Simulation summary

## tristrontium dibismuthide (space group P$\bar{3}$m1, #164), Sn$_{\mathrm{Bi}}$ center, 1 in 12
DFT (r2SCAN) results
remark: doubtful: the moment doesn't fit the electron count, so bands are partly filled on this k-mesh
net spin moment of the cell: 0.889 μB
largest spin moment on one atom: 0.305 μB

## InGaZnO4 (space group R3m), Pt substituting for In, 1 in 4
DFT (r2SCAN) results
lattice constant a: 3.302 Å
lattice constant c: 25.74 Å
mean distance from the doped site to its 6 nearest neighbours: 2.133 Å
change in volume per atom: -0.608 %

## Rb$_2$CaBr$_4$ (space group C2/m, #12), (010)-oriented surface, 10.8 Å film
PET-MAD-S 1.6 (machine-learned potential) results
surface energy: 0.3 J/m²

## LaRhSi (space group P2$_1$3, #198), (001)-oriented surface, 12.7 Å film
DFT (r2SCAN) results
mean distance to the nearest neighbour: 2.528 Å
distance between the film's outermost nuclei: 11.70 Å
shortest distance between two atoms: 2.289 Å

## MgAg$_2$SiTe$_4$ (space group I$\bar{4}$2m, #121), Zn$_{\mathrm{Ag}}$ center, 1 in 8
DFT (LDA) results
calculated widest gap near the Fermi level: 0.370 eV
calculated gap between filled and empty levels: 0.000 eV

## Hf3Ta2S6Se4 (space group Cm)
vdW-DF-C09 results
density of states within about 0.4 eV of the Fermi level: 0.329 states/eV per atom

## Mg$_5$Rh$_4$Pt (space group P4/mmm, #123), (110)-oriented surface, 4.4 Å film
DFT-PBEsol results
density of states within about 0.2 eV of the Fermi level: 1.347 states/eV per atom

## MgSnO3 (space group R3c), (11-20) surface, 7.9 Å film
HSEsol results
calculated band gap: 2.7 eV
observed: MgSnO3 (phase not stated): optical gap = 3.38 eV (film, direct allowed, spray-deposited from 1:1 Mg:Sn solution, annealed at 500 C, Tauc plot)

## LaZrTaN3 (space group P21/m), neutral La-on-Zr antisite, 24-atom cell, from the pure elements
SevenNet-l3i5 (machine-learned potential) results
defect formation energy: 1.3 eV

## BaAu6Ge (space group R-3m), (10-10) surface, 9.8 Å film
DFT (r2SCAN) results
density of states within about 0.2 eV of the Fermi level: 0.273 states/eV per atom

## Ca$_3$Zn$_2$Si$_4$ (space group C2/m, #12), (010)-oriented surface, 8.2 Å film
DFT (LDA) results
work function: 3.7 eV

## YPd$_2$Si (space group P6$_3$/mmc, #194), (10$\bar{1}$0)-oriented surface, 7.3 Å film
hybrid DFT (HSE06) results
calculated band gap: 0.0 eV

## 2H-YCuO2 (space group P63/mmc), (11-20) surface, 5.3 Å film
DFT (r2SCAN) results
electron affinity: 1.7 eV

## Sr2SnO4 (space group P42/ncm), Pb substituting for Sr, 1 in 8
WC results
calculated widest gap near the Fermi level: 2.178 eV
calculated gap between filled and empty levels: 2.178 eV
observed: undoped Sr2SnO4 (Cmce): optical gap = 4.6 eV (roughly, at an unstated temperature, by optical absorption)

## GaAlSe$_3$ (space group Cmc2$_1$, #36), freestanding sheet, 3 layers
DFT (LDA) results
electron affinity: 4.4 eV

## platinum ditelluride, Ti$_{\mathrm{Pt}}$ center in a sheet, 1 in 12
HISS results
calculated widest gap near the Fermi level: 1.047 eV
calculated gap between filled and empty levels: 1.047 eV

## Ag3Al (space group P-6m2), (11-20) surface, 8.7 Å film
DFT (r2SCAN) results
remark: doubtful
work function: 4.3 eV

## GeSbTe$_3$, freestanding sheet
DFT (LDA) results
remark: doubtful
work function: 5.0 eV

## orthorhombic calcium metagermanate perovskite, As$_{\mathrm{Ge}}$ center, 1 in 8
DFT (r2SCAN) results
substitution energy: 2.9 eV

## Ca4MgS5 (space group Immm)
r²SCAN+D3(BJ) results
calculated widest gap near the Fermi level: 2.930 eV
calculated gap between filled and empty levels: 2.930 eV

## SrAu2Ga2Sn (space group P-3m1)
DFT (r2SCAN) results
volume: 23 Å³ per atom

## kyanite (Al$_2$SiO$_5$), W$_{\mathrm{Al}}$ center (site 1 of 4), 1 in 8
BLYP results
calculated widest gap near the Fermi level: 3.147 eV
calculated gap between filled and empty levels: 1.018 eV
observed: undoped Al2SiO5 (kyanite, P-1): band gap = 9.4 eV (300 K, normal-incidence specular reflectance)

## Rb2UO4 (space group I4/mmm), neutral U vacancy, 35-atom cell
TM results
net spin moment of the cell: 6.001 μB
largest spin moment on one atom: 0.811 μB

## Nb$_3$S$_4$ (space group P$\bar{3}$m1, #164), freestanding sheet, 1 layer
r²SCAN+D3(BJ)-ATM+SOC results
calculated band gap: 0.0 eV
observed: bulk Nb3S4 (P63/m): band gap = 0 eV (a metal, no gap)

## Hf$_4$Zr$_2$C$_3$O$_2$ (space group C2, #5)
HSE12s results
volume: 13 Å³ per atom

## Si$_3$CGe$_2$ (space group Cm, #8), Ge$_{\mathrm{i}}^{×}$ center, 36-atom cell
DFT (r2SCAN) results
largest shift of a host atom: 1.291 Å

## ScAu$_8$Ag$_2$ (space group C2/m, #12), (100)-oriented surface, 21.4 Å film
PET-MAD-S 1.6 (machine-learned potential) results
surface energy: 1.0 J/m²

## Ba2Cu3O6Tm (space group P4/mmm)
DFT-PBEsol results
energy of formation: -1.9 eV per atom

## Ni$_3$GeSi$_2$, (001) thin film, about 8 Å thick ({101} on the underlying tetragonal axes)
optB88-vdW results
work function: 4.7 eV

## TeSe2 (space group R-3m), sheet, 2 layers
DFT (LDA) results
electron affinity: 5.4 eV

## In$_3$GaSe$_3$S (space group Pm, #6), freestanding sheet, 2 layers
r²SCAN+D3(BJ) results
remark: doubtful
ionization potential: 5.8 eV

## Mg$_2$CdHgSe$_4$ (space group I$\bar{4}$2m, #121)
BEEF-vdW results
calculated widest gap near the Fermi level: 1.002 eV
calculated gap between filled and empty levels: 1.002 eV